Calculated properties

Formula; Symmetry; System; Theory; Remark; Result; measured
K2HfCl4Br2; No. 87; lattice fixed to that of Rb2HfCl4Br2; HSE06; -; theoretical band gap 5.04 eV; -
TiMoCN; No. 25; -; HISS; -; "density of states within about 0.2 eV of the Fermi level 0.394 states/eV per atom; mean Fermi velocity 3.390 10⁵ m/s"; -
Cu2YGaS4; No. 82; -; MACE-MPA-0 (machine-learned potential); -; "shear modulus (Hill average) 11.25 GPa; Young's modulus (Hill average) 31.79 GPa; elastic constant C11 70.36 GPa; elastic constant C12 54.53 GPa; elastic constant C13 55.52 GPa; elastic constant C33 81.50 GPa"; -
HfZrTiS6; No. 156; -0.75% strain applied along the [11-20] axis; vdW-DF-cx; -; theoretical smallest direct gap 0.379 eV; -
Sc2TiIn3; No. 123; -; PBEsol; -; theoretical band gap 0.00 eV; -
KAgC2; No. 123; -; HSE06; -; lowest optical phonon at the zone centre (negative if imaginary) 66.75 cm⁻¹; -
Cd3Zn2Se4Te; No. 8; -; PBEsol; without LO-TO splitting; highest zone-center phonon 214 cm⁻¹; -
CsRbSc2O4; No. 187; -; r2SCAN; -; "density 5.022 g/cm³; mean distance to the nearest neighbour 2.362 Å; lattice constant a 3.295 Å; lattice constant c 13.09 Å; mean distance from the Sc site to its 6 nearest neighbours 2.177 Å"; -
HfTaCu; No. 129; -; vdW-DF2; -; density of states within about 0.2 eV of the Fermi level 1.251 states/eV per atom; -
SnSi3; Pmmn; -2.25% biaxial strain in the (010) plane; OFR2; -; "energy relative to the unstrained cell 13.42 meV/atom; mean in-plane stress, positive in tension -3.932 GPa"; -
ZrTiPbS2; No. 63; -; HSE12s; -; lowest optical phonon at the zone centre (negative if imaginary) -156.4 cm⁻¹; -
Ba4MgZn3Ge4; No. 121; -; PBEsol; -; "density of states within about 0.4 eV of the Fermi level 0.206 states/eV per atom; shear modulus (Hill average) 24.81 GPa; Young's modulus (Hill average) 60.48 GPa; highest zone-centre vibration of the computed cell 264.1 cm⁻¹; energy of mixing from BaMgGe and BaZnGe in the P4/nmm structure 9.791 meV/atom; Poisson's ratio (Hill average) 0.219"; -
Ti7Au; P4/mmm; -; HSE12s; -; density of states within about 0.2 eV of the Fermi level 0.852 states/eV per atom; -
Mg2HgZn3Se6; No. 156; -; PBEsol; -; theoretical smallest direct gap 0.456 eV; -
Ba4Zn2BiAsSb2; No. 6; -; HSE06; -; theoretical band gap 0.70 eV; -
Pt3Pd; No. 139; +3% equibiaxial strain in (001); PBEsol; -; lowest optical phonon at the zone centre (negative if imaginary) 118.6 cm⁻¹; -
AgMnCdAlO4; I-4; -; mBEEF; doubtful: so small a gap may close between the k-points; theoretical band gap 0.05 eV; -
Mn8SeTe7; No. 156; -; r2SCAN+rVV10; not the ground state; largest spin moment on one atom 4.623 μB; -
In5Al3P5As3; No. 156; -; r2SCAN; without LO-TO splitting; highest zone-center phonon 437 cm⁻¹; -
YAgNiGe2; No. 119; -; r2SCAN; -; "density of states within about 0.2 eV of the Fermi level 0.394 states/eV per atom; Drude plasma energy (mean over directions) 4.902 eV; Drude plasma energy (in the basal plane) 4.328 eV; Drude plasma energy (along c) 5.884 eV; resistivity times mean free path, ρλ (mean over directions) 13.54 10⁻¹⁶ Ω m²; resistivity times mean free path, ρλ (in the basal plane) 17.00 10⁻¹⁶ Ω m²"; -
CsEuS2; No. 194; -; r2SCAN; -; magnetic moment 1.50 μB per atom; -
SrYAl4; No. 119; -; r2SCAN; -; volume 24.9 Å³ per atom; -
hexagonal MnCoGe; P63/mmc; +1.5% uniaxial strain along [11-20]; r2SCAN; -; "lattice constant c 5.311 Å; density 8.067 g/cm³; mean distance to the nearest neighbour 2.448 Å; shortest distance from Co to its first shell of neighbours 2.344 Å; longest distance from Co to its first shell of neighbours 2.718 Å; mean transverse strain -0.443 %"; unstrained MnCoGe (P63/mmc): a = 4.067, c = 5.284 Å (neutron diffraction)
LiAlI4; No. 82; -; PBEsol; -; volume 39.1 Å³ per atom; -
Y2VAu3; No. 166; -; rMS-RPBEl; -; "density of states within about 0.2 eV of the Fermi level 0.938 states/eV per atom; spin polarisation near the Fermi level 12.53 %; largest spin moment on one atom 2.545 μB"; -
PtPd3; No. 65; -; HSE06; doubtful: it includes the strain energy of another functional's geometry; energy relative to the Pm-3m structure -0.08 meV/atom; -
MgIn2S4; No. 121; -; PBEsol; -; "elastic constant C33 39.18 GPa; elastic constant C44 21.54 GPa; Poisson's ratio (Hill average) 0.284"; -
Na2Li2SnO4; No. 12; [100] axis strained by +3%, remaining dimensions unchanged; CAM-B3LYP; -; theoretical smallest direct gap 6.735 eV; -
Rb3SbSe4; No. 217; -; vdW-DF2; -; hole mass (harmonic mean over directions) 1.699 m_e; -
BaCaAs2; P-6m2; +1% uniaxial strain along [1-100]; LDA; -; volume 29.5 Å³ per atom; -
TiRu; No. 65; -; BLYP; doubtful: it includes the strain energy of another functional's geometry; formation energy -0.39 eV per atom; TiRu (Pm-3m): formation enthalpy -0.7981 eV/atom (calorimetry)
PdAl2Se4; No. 121; -; AM05; -; volume 23.4 Å³ per atom; -